First-principles data

rVV10 predicts that a neutral As-on-I antisite in TeAsI (P21/m) (24-atom cell, from the pure elements) has a defect formation energy of 2.3 eV.
PBEsol predicts that the (100) face of LaAuInGa2 (Imm2) (4.3 Å slab) has an E_surf of 1.0 J/m².
vdW-DF3-opt1 predicts that the (110) face of Ti6C5 (C2/m) (8.7 Å slab) has a mean density of states in a window of roughly ±0.2 eV centred on EF of 0.444 states/eV per atom.
PBEsol+DMFT gives ordered Mo0.5W1.5O3 (R3) a max. long-lived d moment (PM state) of 0.058 Bohr magnetons, a largest equal-time local magnetic moment of any d shell of 1.590 Bohr magnetons and a m*/m_band of 1.028.
r2SCAN gives Ga_Al (next to 8 Al, 3 Mo and 1 W) in WMo2Al8 (C2/m) (1 of 24 replaced) a substitutional energy of 0.3 eV.
HSE03 predicts that YSc2InN4 (Pmmm) has a calculated maximum gap around the Fermi energy of 1.504 eV and a calculated energy gap between occupied and unoccupied states of 1.504 eV.
SCAN predicts that AgSbS2 (P2/c) has a hole effective mass (harmonic mean over directions) of 0.484 m₀.
LDA gives Mg2Pt3Al (Cmmm) a mean density of states in a window of roughly ±0.4 eV centred on EF of 0.249 states/eV per atom.
vdW-DF-C09 gives Mo substituting for Cu in delafossite CuGaO2 (R-3m) (25% Mo) a calculated energy gap between occupied and unoccupied states of 0.000 eV.
PBEsol predicts that Vac_Hg^0 (site 3 of 7) in CdHg7S4Se4 (Pm) (32-atom supercell, elemental reference states) has a defect formation energy of 2.1 eV.
mTASK predicts that PdSiSe3 (C2/m) has an electron band mass of 0.53 m₀.
HSE06 gives TaTi5Fe2 (P-4m2) (remark: doubtful: the cell and its end members may not have kept one structure) a ΔE_mix vs. Pm-3n Ta3Fe and Pm-3n Ti3Fe of -21.1 meV per atom.
r²SCAN+rVV10 predicts that the (100) face of InGaPSb (Pmm2) (14.7 Å slab) has a calculated band gap of 0.4 eV.
r²SCAN+rVV10 gives Pd_Co in CoPt3 (Pm-3m) (1 of 8 replaced) (remark: doubtful) a total magnetic moment per cell of 22.66 Bohr magnetons.
GW (G0W0 from r²SCAN) gives Hg_Cu in 2H-ScCuO2 (1 of 8 replaced) (remark: doubtful) a calculated maximum gap around the Fermi energy of 0.968 eV. Measurements on undoped ScCuO2 (phase not stated) find a band gap of 3.5 eV.
GFN1-xTB (tight binding) predicts that Pd substituting for Si in Ti3SiO8 (P2/m) (1 in 4) has a calculated maximum gap around the Fermi energy of 1.382 eV and a calculated energy gap between occupied and unoccupied states of 1.382 eV.
BEEF-vdW gives Vac_Ir^0 in Ti2FeIr (Fm-3m) (supercell size: 32 atoms) a mean density of states in a window of roughly ±0.4 eV centred on EF of 0.708 states/eV per atom, a degree of spin polarisation around EF of 38.45 %, a total magnetic moment per cell of 4.261 Bohr magnetons and a maximum spin magnetic moment on a single atom of 1.454 Bohr magnetons.
BEEF-vdW gives the (11-20) surface of PdNiAuIn2 (P3m1) (8.8 Å film) (remark: doubtful: it includes the strain energy of another functional's geometry) an E_surf of 0.8 J/m².
WC predicts that Va_Cd^0 in a sheet of VCdI4 (supercell size: 36 atoms) has an electron work function of 5.1 eV.
PBEsol gives Sr2Cu2CoO2S2 (I4/mmm) a mean density of states in a window of roughly ±0.2 eV centred on EF of 0.370 states/eV per atom, a degree of spin polarisation around EF of -66.13 % and a maximum spin magnetic moment on a single atom of 1.558 Bohr magnetons. As measured, Sr2Cu2CoO2S2 (I4/mmm) has an ordered moment of 3.81 μB (for Co, powder neutron diffraction).
r2SCAN predicts that the (11-20) face of Ta2W3Mo4 (P-3m1) (4.5 Å slab) has a mean density of states in a window of roughly ±0.2 eV centred on EF of 0.823 states/eV per atom.
HISS predicts that the (010) surface of YSeO3F (P21/m) (7.0 Å film) has a calculated direct gap Eg,dir of 6.605 eV.
r2SCAN predicts that Ge_Al (13-fold site) in Rh2CuAl8 (C2/m) (1 of 24 replaced) has a substitutional energy of 0.6 eV.
BEEF-vdW gives the (110) face of ZrRuFeSn (F-43m) (4.4 Å slab) (remark: doubtful: it includes the strain energy of another functional's geometry) an E_surf of 1.7 J/m².
r²SCAN+rVV10 gives FeRh4ZnIn2 (P4/mmm) a mean density of states in a window of roughly ±0.4 eV centred on EF of 0.290 states/eV per atom, a degree of spin polarisation around EF of -23.77 % and a maximum spin magnetic moment on a single atom of 3.503 Bohr magnetons.
MS1 gives a neutral Cu-on-Al antisite in Nb2CuAl3 (R-3m) (24-atom cell, from the pure elements) (remark: doubtful: it includes the strain energy of another functional's geometry) a defect formation energy of 0.7 eV.
r2SCAN gives the (10-10) face of Ba2SrAu6 (P6/mmm) (7.1 Å slab) an electron work function of 3.1 eV.
BEEF-vdW predicts that ordered Sn0.25Ge0.75 (P-1) has a mean density of states in a window of roughly ±0.4 eV centred on EF of 0.079 states/eV per atom.
LDA predicts that the (101) face of TaRh (P4/mmm) (18.2 Å slab) (remark: doubtful: it includes the strain energy of another functional's geometry) has an E_surf of 2.7 J/m².
rev-vdW-DF2 gives a neutral Se-on-S antisite (site 3 of 3) in TiPt4S3Se7 (P3m1) (45-atom cell) (remark: doubtful: the average over energy may be far from the value at the Fermi level itself, and can even change the other way) a mean density of states in a window of roughly ±0.4 eV centred on EF of 0.248 states/eV per atom.
HSE06 predicts that a (010) film of RuIrCo3 (about 7 Å thick (on the ordered crystal's own axes), with Ni for the outermost Co) (remark: doubtful) has an electron work function of 4.4 eV.
r²SCAN+rVV10 gives Pb_Sb in Hf6GaSb2 (P-62m) (1 of 6 replaced) a mean density of states in a window of roughly ±0.4 eV centred on EF of 0.362 states/eV per atom.